Calculated properties

1. orthorhombic AlB3N3P (space group No. 44): GFN1-xTB (tight binding) volume per atom 11.1 Å^3/atom
2. tetragonal TiNbN2 (space group No. 123): PET-OMAD-S (machine-learned potential) volume per atom 10.0 Å^3/atom
3. tetragonal PbZrN2 (space group No. 129): r²SCAN volume per atom 16.4 Å^3/atom
4. orthorhombic BaZnOS (space group No. 63): MACE-MPA-0 (machine-learned potential) volume per atom 20.2 Å^3/atom; vs lab value: volume = 19.47 Å³/atom (240 K, diffraction)
5. orthorhombic Eu2Ni3Al5 (space group No. 72): PBE+U volume per atom 18.0 Å^3/atom
6. orthorhombic WMoCoB2 (space group No. 65): SevenNet-l3i5 (machine-learned potential) volume per atom 10.5 Å^3/atom
7. orthorhombic Sc2YAlP4 (space group No. 47), 5 GPa: PBEsol volume per atom 17.8 Å^3/atom
8. tetragonal NaMgAs (space group No. 129), -1% axial strain in the [100] direction: PBEsol volume per atom 22.6 Å^3/atom; vs lab value: unstrained NaMgAs (P4/nmm): volume = 23.18 Å³/atom (diffraction)